We ran PBE on Hf₂O₈VW (C2/m, monoclinic) (-3% (001) biaxial strain) and found that its a is 9.317 Å, its length of lattice vector b is 6.080 Å, its lattice constant c is 4.974 Å, its ρ_calc is 8.482 g cm⁻³, its ⟨d_NN⟩ is 1.994 Å and its d_min(W–first shell) is 1.949 Å. When an isolated sheet of silicon is calculated with PET-OMat-S (machine-learned potential), the average two-dimensional elastic modulus E_2D is 66.29 N/m. When Al₅As₂P₃ (R3m, rhombohedral) (uniaxial [0001] strain of +1%) is calculated with PBE, the strain energy is 0.927 meV per atom and the axial stress under uniaxial loading (tensile positive) is 1.358 GPa. We ran PBE on Ge₇Ni₇PdSi (Pm, monoclinic) (+1.6% (001) biaxial strain) and found that its calculated band gap E_g is 0.00 eV. When vacancy-ordered double perovskite Rb2SnBr6 (Fm-3m) (+3% biaxial strain in the (110) plane) is calculated with r²SCAN, the calculated minimum direct energy gap is 1.701 eV. When vanadium disulfide (Pa3̄, cubic) is calculated with AM05 (remark: doubtful: it includes the strain energy of another functional's geometry), the energy difference ΔE with respect to the P42/mnm phase is 152.8 meV per atom. When Nb₃P₅Ta₂ (Immm, orthorhombic) is calculated with PBEsol, the formation enthalpy is -0.61 eV per atom. We ran PBE on O₆Si₂Sn (C2, monoclinic) (+1.2% (010) biaxial strain) and found that its mean atomic volume is 15.2 Å^3/atom. When AgAlCu₃ (R3m, rhombohedral) is calculated with PBE, the ρ_0 × λ (∥ c) is 11.15 10⁻¹⁶ Ω m². We ran PBE on NbW2Mo2 (Fmmm) (+1% uniaxial strain along [100]) and found that its mean density of states in a window of roughly ±0.2 eV centred on E_F is 0.491 states/eV per atom, its strain energy is 1.631 meV per atom and its axial stress under uniaxial loading (tensile positive) is 3.479 GPa. We ran PBEsol on ZrRu3C (Pm-3m) (at 4 GPa) and found that its mean atomic volume is 13.1 Å^3/atom. When Ba₂Br₂CoS₂ (I4/mmm, tetragonal) (AFM, alternating (101) planes) is calculated with PBE, the ρ_calc is 4.723 g cm⁻³ and the ⟨d_NN⟩ is 2.795 Å. When H₂O₃Te (P1, triclinic) is calculated with PBEsol+D3, the electron effective mass m* is 0.84 m₀. We ran WC on Mg₇SSeTe₅ (Cm, monoclinic) and found that its formation enthalpy is -0.97 eV per atom. Experiment gives LaO3Ti (phase not stated) a saturation moment per atom of 0.0014 μB (4.2 K, weak ferromagnet). When LaO₃Ti (R3̄, rhombohedral) is calculated with PBE, the net spin moment is 0.20 μB per atom. We ran PBEsol on AlGaLa₂O₆ (R3̄, rhombohedral) (remark: doubtful) and found that its hole conductivity effective mass (directional harmonic mean) is 1.606 m₀. When InLiO (P4222) (at 8 GPa) is calculated with PBE, the mean atomic volume is 15.2 Å^3/atom. When Al₂AsGaN₂ (I4̄m2, tetragonal) is calculated with LDA, the mean density of states in a window of roughly ±0.2 eV centred on E_F is 0.145 states/eV per atom. When Cs₂F₆FeNa (Fm3̄m, cubic) is calculated with LDA+U (remark: doubtful), the electron effective mass m* is 8.25 m₀. When HfN₂Ti (P4/mmm, tetragonal) is calculated with r²SCAN, the Θ_D (elastic) is 646.0 K. When Heusler AlNi₂Ti is calculated with LDA, the formation enthalpy is -0.67 eV per atom. We ran r²SCAN on AsAuO₇P₂ (C2, monoclinic) and found that its calculated band gap E_g is 2.41 eV. When PdPt₂Se₃ (Cmc2₁, orthorhombic) is calculated with PBE, the mean atomic volume is 19.3 Å^3/atom. When GeO₂Sn (P4mm, tetragonal) is calculated with rev-vdW-DF2, the mean atomic volume is 16.0 Å^3/atom. We ran GFN1-xTB (tight binding) on zinc-blende aluminum phosphide (+2.4% (110) biaxial strain) and found that its strain energy is 10.49 meV per atom and its half-trace of the in-plane stress tensor (compression negative) is 3.179 GPa. When rock-salt boron phosphide is calculated with LDA, the mean density of states in a window of roughly ±0.2 eV centred on E_F is 0.377 states/eV per atom and the mean carrier speed at the Fermi energy is 10.79 10⁵ m/s. When CoNi₂Pd (C2/m, monoclinic) (uniaxial [100] strain of +1%) is calculated with EAM (force field), the strain energy is 0.700 meV per atom and the axial stress under uniaxial loading (tensile positive) is 1.839 GPa. In the lab, unstrained Ag2O (Pn-3m) shows a highest zone-centre phonon of 540 cm⁻¹ (powder, 300 K, far-infrared absorption). We ran PBEsol on cubic silver oxide (Pn3̄m, cubic) (-1% (001) biaxial strain) (remark: without LO-TO splitting) and found that its highest phonon wavenumber at q = 0 (without LO–TO splitting) is 573 cm-1. When AlW (P6̄m2, hexagonal) is calculated with PBE, the lowest optical phonon frequency at Γ (imaginary shown as negative) is 178.2 cm-1. We ran PBEsol on an isolated sheet of FNPbSn (in-plane ε_xx = ε_yy = +2.4%) (remark: doubtful: the gap is so narrow that the bands may be crossed or inverted) and found that its calculated band gap E_g is 0.11 eV. As measured, NiPt (disordered, Fm-3m) has a saturation moment per atom of 0.25 μB (disordered, vibrating sample magnetometer). When L10 NiPt (P4/mmm, tetragonal) is calculated with PBE, the net spin moment is 0.56 μB per atom. We ran HSE06@PBE on Ge₂O₈SiSn (Pm, monoclinic) (+1% (001) biaxial strain) and found that its calculated band gap E_g is 3.45 eV.